DFT results

CdMg3O5Zn (Cm, No. 8) / PBE+D4 (remark: doubtful: it includes the strain energy of another functional's geometry) / formation energy from the elements: -2.15 eV per atom
In2Ga2N2AsP (Pm) / DFT-PBE / a: 6.169 Å / cell length b: 11.33 Å / c-axis lattice parameter: 6.521 Å / conventional unit-cell parameter β: 90.02 °
AgCuO (Cmme, No. 67) / MACE-MPA-0 (machine-learned potential) / formation energy from the elements: -0.35 eV per atom
B2 AlIr (Pm-3m, No. 221), (110) slab, 6.3 Å film / PET-OMAD-S (machine-learned potential) / surface energy γ: 2.13 J/m²
As4Ga3In (Amm2, No. 38), substitutional Sn on the Ga site (site 1 of 2), 1 in 12 / DFT-PBEsol / calculated energy of the lowest unoccupied state relative to the highest occupied state: 0.000 eV
4H-germanium, (0001) slab, 6.6 Å film, hydrogen-capped / PET-OMAD-S (machine-learned potential) / γ (relative to bulk and molecular H2): 0.268 J/m²
MgCdCl4 (P2/c), sheet, 1 layer / PBE+D3(BJ) / average nearest-neighbor distance: 2.540 Å / thickness t measured between outermost atomic centres: 2.886 Å / a: 6.436 Å / cell length b: 7.473 Å
AsIn6P5 (P3m1, No. 156), substitutional Ge on the P site (site 5 of 5), 1 in 15 / PBE+D3 (remark: doubtful: it includes the strain energy of another functional's geometry) / substitution energy: 1.45 eV
O6Sr2TiZr (P4/mcc, No. 124) / PBEsol+U (remark: doubtful) / hole effective mass m_h* harmonically averaged over directions: 2.057 m_e
CoFe2MnNi2 (P2/m, No. 10) / DFT (LDA) / calculated VBM–CBM gap: 0.00 eV
rock-salt indium nitride (Fm-3m, No. 225), (001) slab, 11.8 Å film / PW91 (remark: doubtful: it includes the strain energy of another functional's geometry) / surface energy γ: 0.74 J/m²
D023 zirconium trialuminide (I4/mmm, No. 139), (100) slab, 6.0 Å film / DFT (LDA) / average DOS within approximately ±0.2 eV of the Fermi level: 0.724 states/eV per atom
LaPd2Sb2 (P4/nmm), (100) surface, 4.6 Å film / DFT (LDA) / surface energy γ: 0.87 J/m²
Al4InN10Sc4Y (P-1, No. 2) / DFT (LDA) (remark: doubtful: it includes the strain energy of another functional's geometry) / mixing energy relative to YSc2Al2N5 and InSc2Al2N5 in the C2/m structure: -1.513 meV per atom
GaInSSe (P63mc, No. 186), sheet, 1 layer / HSE06@PBE (remark: doubtful) / IP: 6.40 eV
YNbN2S (P-6m2), (11-20) surface, 5.5 Å film / HSE06@PBE / calculated smallest direct gap: 2.111 eV
ThCr2Si2-type LaCo2P2 (I4/mmm), (101) surface, 3.5 Å film / DFT-PBE / net spin moment: 0.18 μB per atom
3R-tungsten disulfide (R3m, No. 160) / vdW-DF-cx / calculated smallest direct gap: 1.943 eV; vs measured: smallest direct gap = 2.06 eV (3R, 77 K, A exciton transition energy, exciton binding not added)
hydrophilite (calcium chloride), (010) slab, 19.2 Å film / MACE-MPA-0+D3(BJ) (machine-learned potential) / surface energy γ: 0.39 J/m²
Ca12Ge3O4Si (Pmm2, No. 25) / PBE+D3(BJ) / mean atomic volume: 20.9 A^3/atom
NaCl-type tin selenide, substitutional Ag on the Sn site, 1 in 16 / DFT-PBE / substitution energy: 0.69 eV
marcasite-type ruthenium diphosphide (Pnnm, No. 58), neutral vacancy on the Ru sublattice, 24-atom cell / hybrid DFT (HSE06) / calculated energy of the lowest unoccupied state relative to the highest occupied state: 0.048 eV
β-Si3N4 (P63/m) / PBE+D3(BJ) (remark: doubtful: it includes the strain energy of another functional's geometry) / formation energy from the elements: -1.20 eV per atom; vs measured: formation enthalpy = -828 kJ/mol (powder, 298.15 K, fluorine combustion calorimetry)
B1 zinc oxide, (001) slab, 10.7 Å film / DFT-PBEsol / IP: 5.16 eV; vs measured: ZnO (P63mc): ionisation energy = 7.82 eV (photothreshold)
BrRe3Se2Te2 (P-1, No. 2) / PET-OMat-S+D3(BJ) (machine-learned potential) (remark: without LO-TO splitting) / maximum zone-center phonon frequency (no LO-TO splitting): 273 cm-1
wurtzite boron phosphide (P63mc, No. 186), (10-10) slab, 8.3 Å film / DFT-PBE / electron affinity χ: 4.43 eV
IrRu (R-3m, No. 166), neutral vacancy on the Ir sublattice, 32-atom cell / DFT-PBE / average DOS within approximately ±0.4 eV of the Fermi level: 1.039 states/eV per atom
In6AsP2Sb3 (P31m) / DFT-PBE / mean atomic volume: 31.8 A^3/atom
Li3O6SbZn2 (C2/m, No. 12) / DFT (LDA) / closest atom–atom distance: 1.990 Å
C54-titanium disilicide, (100) slab, 4.8 Å film / DFT-PBE / work function: 3.89 eV; vs measured: TiSi2 (Fddd): work function = 3.95 eV
C2TiZr (Pmmn, No. 59), (010) slab, 4.5 Å film / MACE-MPA-0 (machine-learned potential) / surface energy γ: 2.03 J/m²
Cd3Hg3S3Se2Te (P31m, No. 157) / DFT-PBE / formation energy from the elements: -0.38 eV per atom